First-principles data

Sc3Al2N2 (I4/mmm) by r²SCAN (remark: the magnetic order is undecided) → net magnetic moment 0.00 μB/atom
RuBe2H6 (R-3), neutral Ru vacancy by r2SCANh → change of the net moment by a vacancy 0.00 μB
RbKLiAlAs2 (Cmce, orthorhombic) by HSE06+D3 → volume 23.7 Å³/atom
SrVTeO6 (P312, trigonal) by r²SCAN → density 4.87 g/cm³, energy above competing phases 22 meV/atom, cohesive energy 5.09 eV/atom
Na2S2O7 (C2/c, monoclinic) by r²SCAN → formation energy -1.73 eV/atom; vs expt.: Na2S2O7 (P-1): formation enthalpy = -1938 kJ/mol, or -1.826 eV/atom (298 K)
SrCa4Ni18 (R3m) by r²SCAN → mean surface energy of the equilibrium shape 0.59 J/m², share of the equilibrium shape on its main form of face 74 %, flatness of the equilibrium shape 5.04, elongation of the equilibrium shape 1, sphericity of the equilibrium shape 0.60, formation energy of a 5 nm particle 0.074 eV per atom
Mg3Ge3V2O12 (R3) by r2SCAN+U → net magnetic moment 0.00 μB/atom
W9S16 (tungsten sulfide) (Cmcm, orthorhombic) by HSE → calculated band gap 1.18 eV
BaW6O12 (barium tungsten oxide) (I4/m, tetragonal) by HSE → calculated band gap 1.33 eV
(101)-oriented Ag2SeO4 surface (Fddd, orthorhombic) by r²SCAN → surface energy 0.32 J/m2
CdCl2 (cadmium chloride) (P42/mnm, tetragonal) by evGW0 from r2SCAN → least direct gap by evGW0 5.36 eV; vs expt.: CdCl2 (R-3m): band gap = 6.4 eV (single crystal, near-normal-incidence reflectance)
La5PdTe4 (lanthanum palladium telluride) (I4/m, tetragonal) by r²SCAN → surface energy of the lowest termination of the easiest face 0.49 J/m², work function of the lowest termination of the easiest face 2.97 eV
MgHf7S12 (magnesium hafnium sulfide) (C2/m, monoclinic), nonmagnetic calculation by r²SCAN → density 6.81 g/cm³, cohesive energy 5.83 eV/atom, states at Fermi level 0.425 per eV per atom
LiB28N28 (P2/m, monoclinic) by r2SCAN+rVV10 (remark: the magnetic order is undecided) → largest atomic moment 0.08 μB, magnetisation 0.02 T
HfW2O8 (hafnium tungsten oxide) (C2/c, monoclinic) by r²SCAN → volume 13.1 Å³/atom
LiZn7V7O24(SO4) (P1, triclinic) by GGA-PBEsol → volume 12.0 Å³/atom
VMoC (Pna21) by GGA-PBEsol → bulk modulus 291 GPa
LiTi4Ta14Re16Bi4 (P4/mmm, tetragonal) by r²SCAN → volume 17.8 Å³/atom
La2NiTiO6 (lanthanum nickel titanium oxide) (P21/c, monoclinic), (010) surface plane by r²SCAN → ionization energy 5.45 eV
ZnGeTe2 (P3m1) by r2SCAN+rVV10 → bulk modulus 45 GPa
Li2C5O5·2H2O (C2/c, monoclinic) by r2SCAN+rVV10 → bulk modulus 32 GPa
Mo26Sn intermetallic (Im-3m, cubic) by r²SCAN → shear modulus 122 GPa, Young's modulus 317 GPa
BiNb3O10 (P-1), element: O by r²SCAN → energy of a vacancy of O in a face -0.53 eV
(021)-oriented MnIn22SiAs8Se24 surface (Cm, monoclinic) by r2SCAN+rVV10 (remark: perhaps lowered by a distortion) → surface energy 0.60 J/m2